Calculated properties

[CHGNet 0.3.0 (machine-learned potential)] cubic perovskite BaIrO3: speed of sound (longitudinal, polycrystalline) = 4.880 km s⁻¹, transverse wave speed cT in a polycrystalline solid = 2.008 km s⁻¹, Debye temperature from elastic wave velocities = 283.2 K [observed: BaIrO3 (3C): Debye temperature = 335 K (calorimetric, low-temperature specific heat)]
[CHGNet 0.3.0 (machine-learned potential)] ordered Cd0.75Zn0.25Se [P-43m]: speed of sound (longitudinal, polycrystalline) = 3.201 km s⁻¹, transverse wave speed cT in a polycrystalline solid = 0.980 km s⁻¹, Debye temperature from elastic wave velocities = 109.2 K
[PET-OMat-S (machine-learned potential)] ZnIn2S4 [Fd-3m], on the lattice of NiIn2S4: speed of sound (longitudinal, polycrystalline) = 5.111 km s⁻¹, transverse wave speed cT in a polycrystalline solid = 2.518 km s⁻¹, Debye temperature from elastic wave velocities = 305.5 K
[MACE-MPA-0+D3(BJ) (machine-learned potential)] ordered Mg2Ge0.5Si0.5O4 [F-43m]: speed of sound (longitudinal, polycrystalline) = 8.845 km s⁻¹, transverse wave speed cT in a polycrystalline solid = 5.205 km s⁻¹, Debye temperature from elastic wave velocities = 799.5 K
[GGA-PBE] rock-salt HgTe, initial structure: rock salt: speed of sound (longitudinal, polycrystalline) = 2.743 km s⁻¹, transverse wave speed cT in a polycrystalline solid = 1.370 km s⁻¹, Debye temperature from elastic wave velocities = 148.3 K [observed: HgTe (F-43m): longitudinal speed of sound = 2.76 km/s (298 K), Debye temperature = 141.5 K]
[GGA-PBE] MoRuSi [F-43m]: speed of sound (longitudinal, polycrystalline) = 6.403 km s⁻¹, transverse wave speed cT in a polycrystalline solid = 3.149 km s⁻¹, Debye temperature from elastic wave velocities = 415.2 K
[SevenNet-l3i5 (machine-learned potential)] rock-salt HfN [Fm-3m]: speed of sound (longitudinal, polycrystalline) = 5.517 km s⁻¹, transverse wave speed cT in a polycrystalline solid = 2.935 km s⁻¹, Debye temperature from elastic wave velocities = 430.4 K [observed: Debye temperature = 291 K (NaCl type, 298 K, diffraction, X-ray Debye-Waller factors)]
[PET-OMat-S (machine-learned potential)] GeO2 [Pa-3], on the lattice of RuO2: speed of sound (longitudinal, polycrystalline) = 7.131 km s⁻¹, transverse wave speed cT in a polycrystalline solid = 4.238 km s⁻¹, Debye temperature from elastic wave velocities = 655.6 K [observed: unstrained GeO2 (amorphous): longitudinal speed of sound = 3.61 km/s (290 K); unstrained GeO2 (rutile, P42/mnm): transverse speed of sound = 4.9 km/s (298 K); unstrained GeO2 (tetragonal, P42/mnm): Debye temperature = 870 K]
[SevenNet-l3i5 (machine-learned potential)] Cs2ReCl6 [Fm-3m]: speed of sound (longitudinal, polycrystalline) = 1.881 km s⁻¹, transverse wave speed cT in a polycrystalline solid = 0.950 km s⁻¹, Debye temperature from elastic wave velocities = 98.43 K
[rev-vdW-DF2] B1 PbS: speed of sound (longitudinal, polycrystalline) = 3.633 km s⁻¹, transverse wave speed cT in a polycrystalline solid = 2.056 km s⁻¹, Debye temperature from elastic wave velocities = 228.3 K [observed: longitudinal speed of sound = 3.77 km/s (galena), transverse speed of sound = 1900 m/s (300 K, ultrasonic pulse-echo), Debye temperature = 229 K (from elastic constants)]
[PET-OMAD-S (machine-learned potential)] A15 V3Al (remark: doubtful: the cell is unstable against strain in DFT): speed of sound (longitudinal, polycrystalline) = 5.778 km s⁻¹, transverse wave speed cT in a polycrystalline solid = 2.219 km s⁻¹, Debye temperature from elastic wave velocities = 315.3 K
[MACE-MPA-0 (machine-learned potential)] Sr2PbSnO6 [Fm-3m]: speed of sound (longitudinal, polycrystalline) = 5.204 km s⁻¹, transverse wave speed cT in a polycrystalline solid = 2.409 km s⁻¹, Debye temperature from elastic wave velocities = 328.7 K
[MACE-MPA-0 (machine-learned potential)] Ti4Co7Si6 [Im-3m]: speed of sound (longitudinal, polycrystalline) = 7.332 km s⁻¹, transverse wave speed cT in a polycrystalline solid = 4.308 km s⁻¹, Debye temperature from elastic wave velocities = 618.0 K
[GGA-PBE] B2 SiRu: speed of sound (longitudinal, polycrystalline) = 6.852 km s⁻¹, transverse wave speed cT in a polycrystalline solid = 3.562 km s⁻¹, Debye temperature from elastic wave velocities = 509.4 K
[GGA-PBEsol] IrO2 [Pa-3]: speed of sound (longitudinal, polycrystalline) = 6.413 km s⁻¹, transverse wave speed cT in a polycrystalline solid = 3.446 km s⁻¹, Debye temperature from elastic wave velocities = 539.4 K
[MEAM (force field)] α′-CoFe: speed of sound (longitudinal, polycrystalline) = 6.321 km s⁻¹, transverse wave speed cT in a polycrystalline solid = 3.191 km s⁻¹, Debye temperature from elastic wave velocities = 469.5 K
[MACE-MPA-0 (machine-learned potential)] L12 Fe3Pt: speed of sound (longitudinal, polycrystalline) = 4.489 km s⁻¹, transverse wave speed cT in a polycrystalline solid = 2.042 km s⁻¹, Debye temperature from elastic wave velocities = 290.9 K
[PBE+D3(BJ)] rock-salt InSe [Fm-3m]: speed of sound (longitudinal, polycrystalline) = 3.426 km s⁻¹, transverse wave speed cT in a polycrystalline solid = 1.498 km s⁻¹, Debye temperature from elastic wave velocities = 172.5 K [observed: InSe (hexagonal): Debye temperature = 190 K]
[GFN1-xTB (tight binding)] face-centered cubic Cu: speed of sound (longitudinal, polycrystalline) = 3.623 km s⁻¹, transverse wave speed cT in a polycrystalline solid = 1.635 km s⁻¹, Debye temperature from elastic wave velocities = 227.9 K [observed: longitudinal speed of sound = 5.01 km/s (298 K, rolled), transverse speed of sound = 2.33 km/s (polycrystal), Debye temperature = 343 K (calorimetric, low temperature)]
[DFT-LDA] PbSe [Fm-3m], constrained to the SnSe lattice: speed of sound (longitudinal, polycrystalline) = 3.683 km s⁻¹, transverse wave speed cT in a polycrystalline solid = 2.040 km s⁻¹, Debye temperature from elastic wave velocities = 229.5 K [observed: unstrained PbSe (Fm-3m): longitudinal speed of sound = 3200 m/s (300 K, ultrasonic pulse-echo); unstrained PbSe (NaCl type, Fm-3m): transverse speed of sound = 1760 m/s, or 1.76 km/s; unstrained PbSe (cubic, Fm-3m): Debye temperature = 138 K (single crystal)]
[SevenNet-0 (machine-learned potential)] Cs2LiGaCl6 [Fm-3m]: speed of sound (longitudinal, polycrystalline) = 3.055 km s⁻¹, transverse wave speed cT in a polycrystalline solid = 1.504 km s⁻¹, Debye temperature from elastic wave velocities = 167.4 K
[MACE-MPA-0 (machine-learned potential)] YBO3 [Pm-3m]: speed of sound (longitudinal, polycrystalline) = 8.685 km s⁻¹, transverse wave speed cT in a polycrystalline solid = 5.069 km s⁻¹, Debye temperature from elastic wave velocities = 817.4 K
[PET-OMAD-S (machine-learned potential)] Ba [Im-3m]: speed of sound (longitudinal, polycrystalline) = 1.910 km s⁻¹, transverse wave speed cT in a polycrystalline solid = 1.170 km s⁻¹, Debye temperature from elastic wave velocities = 99.20 K [observed: longitudinal speed of sound = 2080 m/s (295 K), transverse speed of sound = 1160 m/s (295 K), Debye temperature = 110 K (low temperature)]
[SevenNet-l3i5 (machine-learned potential)] LaScAl2O6 [Fm-3m]: speed of sound (longitudinal, polycrystalline) = 8.193 km s⁻¹, transverse wave speed cT in a polycrystalline solid = 4.629 km s⁻¹, Debye temperature from elastic wave velocities = 701.7 K
[PET-OMAD-S (machine-learned potential)] Cu3TaTe4 [P-43m]: speed of sound (longitudinal, polycrystalline) = 2.814 km s⁻¹, transverse wave speed cT in a polycrystalline solid = 1.608 km s⁻¹, Debye temperature from elastic wave velocities = 181.3 K
[MACE-MPA-0 (machine-learned potential)] ordered SnSe0.75S0.25 [Pm-3m], constrained to the Pb4Se3S lattice: speed of sound (longitudinal, polycrystalline) = 3.353 km s⁻¹, transverse wave speed cT in a polycrystalline solid = 1.929 km s⁻¹, Debye temperature from elastic wave velocities = 206.4 K
[MACE-MPA-0 (machine-learned potential)] GdAuSn [F-43m]: speed of sound (longitudinal, polycrystalline) = 3.670 km s⁻¹, transverse wave speed cT in a polycrystalline solid = 1.902 km s⁻¹, Debye temperature from elastic wave velocities = 213.8 K
[PET-OMat-S (machine-learned potential)] HfCoSi [F-43m]: speed of sound (longitudinal, polycrystalline) = 4.905 km s⁻¹, transverse wave speed cT in a polycrystalline solid = 2.491 km s⁻¹, Debye temperature from elastic wave velocities = 329.1 K
[r²SCAN] zinc-blende Si0.5Ge0.5: speed of sound (longitudinal, polycrystalline) = 6.605 km s⁻¹, transverse wave speed cT in a polycrystalline solid = 4.019 km s⁻¹, Debye temperature from elastic wave velocities = 476.0 K
[MACE-MPA-0 (machine-learned potential)] rock-salt YS [Fm-3m]: speed of sound (longitudinal, polycrystalline) = 5.702 km s⁻¹, transverse wave speed cT in a polycrystalline solid = 3.184 km s⁻¹, Debye temperature from elastic wave velocities = 381.0 K [observed: longitudinal speed of sound = 5.79 km/s (from the elastic constants, on a single crystal), transverse speed of sound = 3181 m/s (NaCl type, polycrystal), Debye temperature = 387 K (NaCl structure, from elastic constants)]
[PET-OMAD-S (machine-learned potential)] Na3PSe3 [P2_13]: speed of sound (longitudinal, polycrystalline) = 3.218 km s⁻¹, transverse wave speed cT in a polycrystalline solid = 1.783 km s⁻¹, Debye temperature from elastic wave velocities = 204.3 K
[r²SCAN] diamond-cubic Ge [Fd-3m]: speed of sound (longitudinal, polycrystalline) = 5.245 km s⁻¹, transverse wave speed cT in a polycrystalline solid = 3.216 km s⁻¹, Debye temperature from elastic wave velocities = 372.2 K [observed: longitudinal speed of sound = 5.18 km/s (293 K), transverse speed of sound = 3.26 km/s, Debye temperature = 374 K (pure)]